Task: estimate the DFT (PBEsol) result for Te substituting for P in Ti2PBi [P63/mmc] (1 in 8).
Answer: substitutional energy 1.89 eV

Q: What does r2SCAN meta-GGA give for a Ti atom occupying a vanadium lattice site in AlVO4 [F-43m, #216] (25% Ti substitution)?
A: The calculated largest energy gap near the Fermi level is 3.404 eV and the calculated energy separation between the highest filled and lowest empty states is 0.000 eV.

Q: What does HLE17 give for neutral Sc on the Ba site in Ba2ScHfO6 [Fm-3m, #225] (30 atoms per supercell)?
A: The near-Fermi-level density of states (DOS, window half-width ≈ 0.4 eV) is 0.608 states/eV per atom.

Q: What does DFT-LDA give for SrAl2Se2Te2 [Cccm, #66]?
A: The calculated largest energy gap near the Fermi level is 1.993 eV and the calculated energy separation between the highest filled and lowest empty states is 1.993 eV.

Task: estimate the DFT-LDA result for Al substituting for As in CeNiAs [P-6m2] (1 in 8).
Answer: near-Fermi-level density of states (DOS, window half-width ≈ 0.4 eV) 2.721 states/eV per atom, spin polarisation of the electronic states near the Fermi level 10.54 %, net spin magnetic moment per cell 1.111 μ_B and largest atomic spin magnetic moment 0.137 μ_B

Task: estimate the HSE06 hybrid DFT result for the (001) facet of Ra2AuO3 [Immm, #71] (13.4 Å thick).
Answer: calculated Eg 0.00 eV

Task: estimate the DFT (PBEsol) result for a Cu atom occupying a Zn lattice site (next to 1 S and 3 Se) in MgZnSSe [Cm, #8] (1 out of 8) (remark: doubtful).
Answer: substitutional energy 1.73 eV

Q: What does DFT (PBEsol) give for an Al atom occupying a Zn lattice site (next to 8 Ca) in Ca6AuZn5 [C2/m, #12] (1 out of 15)?
A: The a-axis lattice constant is 5.108 Å, the cell parameter along the b axis is 15.33 Å, the lattice parameter c is 7.196 Å, the average of the 8 shortest interatomic distances from the doping site is 3.161 Å and the relative change in volume per atom is 0.308 %.

Task: estimate the PBEsol+SOC result for trigonal Fe3B7O13Cl boracite.
Answer: largest atomic spin magnetic moment 3.580 μ_B and magnitude of the largest atomic orbital magnetic moment 0.124 μ_B

Task: estimate the DFT-LDA result for a neutral Pt monovacancy (next to 12 Pt) in ScPt7 [Fm-3m, #225] (32 atoms per supercell).
Answer: near-Fermi-level density of states (DOS, window half-width ≈ 0.4 eV) 1.046 states/eV per atom

In the lab, ZnO2 (Pa-3) shows a band gap of 4.6 eV (nanostructure, optical absorption).
Task: estimate the HSE06 hybrid DFT result for a Fe atom occupying a Zn lattice site in cubic ZnO2 (12.5% Fe substitution) (remark: doubtful: the run may have ended in a false, metastable or unconverged electronic or spin state).
Answer: calculated largest energy gap near the Fermi level 2.918 eV, calculated energy separation between the highest filled and lowest empty states 2.918 eV, net spin magnetic moment per cell 2 μ_B and largest atomic spin magnetic moment 1.911 μ_B

Q: What does MS1 give for a neutral Cl vacancy (next to 5 Li) in Li5CrCl8 [Cmmm] (28-atom cell, from the pure elements) (remark: doubtful: it includes the strain energy of another functional's geometry)?
A: The ΔEf is 3.00 eV.